Simulation summary

We ran GLLB-SC on a sheet of SnMgO2 (+1% biaxial strain in its plane) (remark: doubtful) and found that its harmonic average of the effective mass of holes over crystal directions is 1.348 m_0.
When V₂Te₃ (R3̄, No. 148) is calculated with DFT (PBE), the total magnetic moment per atom is 0.81 μB per atom.
We ran DFT (PBEsol) on In₂GaAlO₆ (Cm, No. 8) (-2% biaxial strain in the (001) plane) and found that its calculated direct band gap is 1.510 eV.
When AlH3 (R-3c) (-0.8% biaxial strain in the (0001) plane) is calculated with DFT (PBE) (remark: doubtful), the average volume per atom is 8.5 A^3/atom. In experiments on unstrained AlH3 (Pnnm), the volume is 9.52 Å³/atom (293 K, diffraction).
We ran MACE-MPA-0 (machine-learned potential) on Ni3Cu3Sn2 (Pm) and found that its average volume per atom is 13.6 A^3/atom.
We ran DFT (PBEsol) on TbAg₂Ga (Fm3̄m, No. 225) and found that its cell length a is 6.740 Å, its mass density is 9.641 g/cm^3, its average nearest-neighbour interatomic distance is 2.918 Å, its shortest Ga–X distance (X in the first shell) is 2.918 Å and its maximum distance from Ga to its first-shell neighbors is 2.918 Å.
When Pb4SSeTe2 (Pmm2) is calculated with DFT (r2SCAN), the E_f is -0.57 eV per atom.
We ran PBE+rVV10L+U on manganese(II) sulfide (R3̄m, No. 166) (+1.6% uniaxial strain along [0001]) and found that its average volume per atom is 18.0 A^3/atom. Measurements on unstrained MnS (F-43m) find a volume of 21.95 Å³/atom (diffraction).
We ran DFT (PBE) on NaLaZr2O6 (P4/mmm) (at 4 GPa) and found that its calculated bandgap is 3.23 eV.
We ran PBE+U on Li₂MnNiO₄ (Imma, No. 74) and found that its E_f is -1.93 eV per atom.
We ran DFT (PBEsol) on MgCdTe2 (I-42d) (+1% uniaxial strain along [001]) and found that its avg. transverse strain εT is -0.407 %.
We ran DFT-LDA on NbO2 (I41/amd) (-1.5% biaxial strain in the (110) plane) and found that its calculated bandgap is 0.00 eV. Experiment gives unstrained NbO2 (I41/a) a band gap of 0.88 eV.
When HfTiSe₄ (P3̄m1, No. 164) (+3% uniaxial strain along [11-20]) is calculated with r2SCAN+D3(BJ), the avg. transverse strain εT is -0.622 %.
We ran rev-vdW-DF2 on InAlPI (P4mm) and found that its DOS within ~0.2 eV of EF is 0.361 states/eV per atom and its mean Fermi speed is 5.823 10⁵ m/s.
When Ca₄PNbS₈ (C2/m, No. 12) is calculated with DFT (PBE), the average volume per atom is 22.8 A^3/atom.
When CoNiSi₂ (Pmn2₁, No. 31) (-1.5% biaxial strain in the (100) plane, other dimensions held) is calculated with DFT (PBE), the DOS within ~0.2 eV of EF is 0.333 states/eV per atom and the mean biaxial stress (tension positive) is -6.447 GPa.